With DFT (LDA), we obtain for a neutral nickel antisite on the cobalt site (Ni_Co) in NiCoSi4 in R-3m (simulation box of 24 atoms) a density of states within about 0.4 eV of the Fermi level of 0.197 states/eV per atom.
With DFT-PBEsol, we obtain for zinc on the gallium site (Zn_Ga) (next to 8 Ga and 4 Ta) in TaNbGa6 in P4/mmm (1 out of 24) a density of states within about 0.4 eV of the Fermi level of 0.190 states/eV per atom.
Calculations on WSiC2 in P6_3mc with MS2 yield a density of states within about 0.4 eV of the Fermi level of 0.437 states/eV per atom.
Calculations on Re3WS4Se4 in R3m with DFT (LDA) yield a density of states within about 0.4 eV of the Fermi level of 0.392 states/eV per atom.
With DFT-PBE, we obtain for Mg2AuCu3 in R-3m (-0.75% biaxial strain in the (0001) plane ({111} of the parent cubic lattice)) a density of states within about 0.4 eV of the Fermi level of 0.385 states/eV per atom.
Calculations on InGaTeSe in P2/m with DFT-PBE yield a density of states within about 0.4 eV of the Fermi level of 0.391 states/eV per atom.
Calculations on Ba3SrBiSb in Imm2 with LAK yield a density of states within about 0.4 eV of the Fermi level of 0.453 states/eV per atom.
Calculations on antimony on the tungsten site (Sb_W) in WMo3N4 in P-3m1 (1 out of 4) with DFT-PBE yield a density of states within about 0.4 eV of the Fermi level of 0.406 states/eV per atom.
With DFT-PBE, we obtain for K3ZnHg2Sb3 in R32 a density of states within about 0.4 eV of the Fermi level of 0.058 states/eV per atom and an energy of mixing from KHgSb and KZnSb in the P-6m2 structure of 2.367 meV/atom.
With DFT (r2SCAN), we obtain for the neutral mercury vacancy (V_Hg) in CaHg in Cmmm (32-atom supercell at +1% (110) epitaxial strain) (remark: doubtful) a density of states within about 0.4 eV of the Fermi level of 0.570 states/eV per atom.
With DFT (r2SCAN), we obtain for S substituting for N (site 1 of 7) in Hf7ZrCN7 in P1 (1 in 14) a density of states within about 0.4 eV of the Fermi level of 0.224 states/eV per atom.
With DFT-PBEsol, we obtain for antimony on the silicon site (Sb_Si) (next to 3 Ge, 2 Si and 5 Ti) in Ti4Ge3Si5 in C2 (dopant: Sb, 20%) a density of states within about 0.4 eV of the Fermi level of 0.328 states/eV per atom.
With DFT (r2SCAN), we obtain for Pd in Fm-3m (remark: doubtful) a density of states within about 0.4 eV of the Fermi level of 1.576 states/eV per atom.
With DFT-PBE, we obtain for VMoCo2Si2 in P-4m2 (remark: doubtful) a density of states within about 0.4 eV of the Fermi level of 0.738 states/eV per atom.
With DFT (r2SCAN), we obtain for gallium on the aluminum site (Ga_Al) (14-fold site) in ZrMn4Al8 in I4/mmm (dopant: Ga, 6.25%) a density of states within about 0.4 eV of the Fermi level of 0.545 states/eV per atom.
With revPBE, we obtain for Ti2Ni2SnSi in Pmn2_1 a density of states within about 0.4 eV of the Fermi level of 0.616 states/eV per atom.
With PW91, we obtain for antimony on the niobium site (Sb_Nb) in Ba2ZrNbO6 in Fm-3m (1 out of 4) a density of states within about 0.4 eV of the Fermi level of 0.137 states/eV per atom.
With DFT (LDA), we obtain for the neutral carbon vacancy (V_C) (site 4 of 5) in Sn2Si4C5Ge in Cm (simulation box of 36 atoms) a density of states within about 0.4 eV of the Fermi level of 0.041 states/eV per atom.
Calculations on CuHf2 in C2/m with DFT-PBEsol yield a density of states within about 0.4 eV of the Fermi level of 0.903 states/eV per atom.
With DFT-PBE, we obtain for cobalt on the palladium site (Co_Pd) in Pt5PdSi3 in C2 (1 out of 4) a density of states within about 0.4 eV of the Fermi level of 0.320 states/eV per atom.
Calculations on the neutral antimony vacancy (V_Sb) in CaZn2AsSb in P3m1 (simulation box of 30 atoms) with DFT (r2SCAN) yield a density of states within about 0.4 eV of the Fermi level of 0.109 states/eV per atom.
Calculations on a neutral Si vacancy (site 4 of 4) in IrPt3Si4 in Pm (32-atom cell) with DFT (r2SCAN) yield a density of states within about 0.4 eV of the Fermi level of 0.217 states/eV per atom.
Calculations on LaSe in Immm with WC yield a density of states within about 0.4 eV of the Fermi level of 0.583 states/eV per atom.
Calculations on TiMo3N2 in Imm2 with r²SCAN+rVV10 yield a density of states within about 0.4 eV of the Fermi level of 0.437 states/eV per atom.
Calculations on carbon on the nitrogen site (C_N) (site 1 of 3) in HfZr5N6 in P-6m2 (dopant: C, 16.7%) with vdW-DF-cx yield a density of states within about 0.4 eV of the Fermi level of 0.264 states/eV per atom.
With WC, we obtain for chlorine on the carbon site (Cl_C) in HfTaC2 in R-3m (dopant: Cl, 25%) a density of states within about 0.4 eV of the Fermi level of 0.453 states/eV per atom.
With DFT-PBE, we obtain for carbon on the nitrogen site (C_N) in rock salt HfN (1 out of 16) a density of states within about 0.4 eV of the Fermi level of 0.299 states/eV per atom.
Calculations on palladium on the platinum site (Pd_Pt) (site 2 of 8) in Pt2GeSi in Pm (1 out of 16) with DFT-PBEsol yield a density of states within about 0.4 eV of the Fermi level of 0.261 states/eV per atom.
With DFT (LDA), we obtain for WPtTe4 in P2_1/m a density of states within about 0.4 eV of the Fermi level of 0.443 states/eV per atom.
With MS2, we obtain for GeFe2O4 in I4_1/amd a density of states within about 0.4 eV of the Fermi level of 0.236 states/eV per atom, a spin polarisation near the Fermi level of -97.80 % and a largest spin moment on one atom of 3.604 μB. In experiments on GeFe2O4 (Fd-3m), the ordered moment is 3 μB (for Fe, give or take 0.1, in a non-coplanar order with six propagation vectors, by neutron diffraction, on a single crystal).
With DFT (r2SCAN), we obtain for Sn substituting for As (site 2 of 2) in NbMoAs2 in P-3m1 (1 in 16) a density of states within about 0.4 eV of the Fermi level of 0.465 states/eV per atom.
Calculations on molybdenum on the niobium site (Mo_Nb) in TaNbCo4 in F-43m (1 out of 4) with DFT-PBEsol yield a density of states within about 0.4 eV of the Fermi level of 1.489 states/eV per atom and a spin polarisation near the Fermi level of -3.74 %.